{"formula": "Ca2Cu2BiSb", "sg": "P-4m2", "case": "2 + 2 superlattice", "xc": "DFT (r2SCAN)", "crystal density [g/cm3]": 6.302, "average nearest-neighbor distance ⟨dNN⟩ [Å]": 2.831, "cell length a [Å]": 4.645, "c-axis lattice parameter [Å]": 13.14, "average distance between Bi and its 4 nearest neighbours [Å]": 2.869, "average distance between Sb and its 4 nearest neighbours [Å]": 2.820}
{"formula": "rock salt indium nitride", "sg": "Fm-3m", "xc": "DFT (r2SCAN)", "crystal density [g/cm3]": 8.482, "average nearest-neighbor distance ⟨dNN⟩ [Å]": 2.328, "cell length a [Å]": 4.655, "average distance between In and its 6 nearest neighbours [Å]": 2.328, "experiment": "InN (P63mc): density 6.89 g/cm³ (298 K, Archimedean displacement)"}
{"formula": "Ti4AlGaO2", "sg": "P-3m1", "case": "2 + 2 superlattice", "xc": "DFT (r2SCAN)", "crystal density [g/cm3]": 5.213, "average nearest-neighbor distance ⟨dNN⟩ [Å]": 2.286, "cell length a [Å]": 2.899, "c-axis lattice parameter [Å]": 28.02, "average distance between Al and its 12 nearest neighbours [Å]": 2.834, "average distance between Ga and its 12 nearest neighbours [Å]": 2.816}
{"formula": "Hf2Ga", "sg": "I4/mcm", "xc": "DFT (r2SCAN)", "crystal density [g/cm3]": 12.12, "average nearest-neighbor distance ⟨dNN⟩ [Å]": 2.775, "cell length a [Å]": 6.664, "c-axis lattice parameter [Å]": 5.265, "average distance between Ga and its 10 nearest neighbours [Å]": 2.803, "experiment": "a = 6.69, c = 5.294 Å (diffraction)"}
{"formula": "CsRbAg2Cd2Se4", "sg": "P-4m2", "case": "1 + 1 superlattice", "xc": "hybrid DFT (HSE06)", "crystal density [g/cm3]": 5.583, "average nearest-neighbor distance ⟨dNN⟩ [Å]": 2.946, "cell length a [Å]": 4.419, "c-axis lattice parameter [Å]": 14.85, "average distance between Cs and its 8 nearest neighbours [Å]": 3.795, "average distance between Rb and its 8 nearest neighbours [Å]": 3.717}
{"formula": "Al2SbAs", "sg": "Cmmm", "case": "3 + 3 superlattice", "xc": "hybrid DFT (HSE06)", "crystal density [g/cm3]": 3.824, "average nearest-neighbor distance ⟨dNN⟩ [Å]": 2.523, "cell length a [Å]": 10.08, "unit cell dimension b [Å]": 10.24, "c-axis lattice parameter [Å]": 12.65, "average distance between As and its 4 nearest neighbours [Å]": 2.488}
{"formula": "Sr2Mg2BiSb", "sg": "I4mm", "case": "1 + 1 superlattice", "xc": "DFT (r2SCAN)", "crystal density [g/cm3]": 5.032, "average nearest-neighbor distance ⟨dNN⟩ [Å]": 3.215, "cell length a [Å]": 4.649, "c-axis lattice parameter [Å]": 16.93, "average distance between Sb and its 9 nearest neighbours [Å]": 3.275, "average distance between Bi and its 9 nearest neighbours [Å]": 3.295}
{"formula": "K2FeRuO6", "sg": "Fm-3m", "case": "1 + 1 superlattice", "xc": "DFT (r2SCAN)", "remark": "doubtful", "crystal density [g/cm3]": 4.637, "average nearest-neighbor distance ⟨dNN⟩ [Å]": 2.073, "cell length a [Å]": 7.799, "average distance between Ru and its 6 nearest neighbours [Å]": 1.886, "average distance between Fe and its 6 nearest neighbours [Å]": 2.013}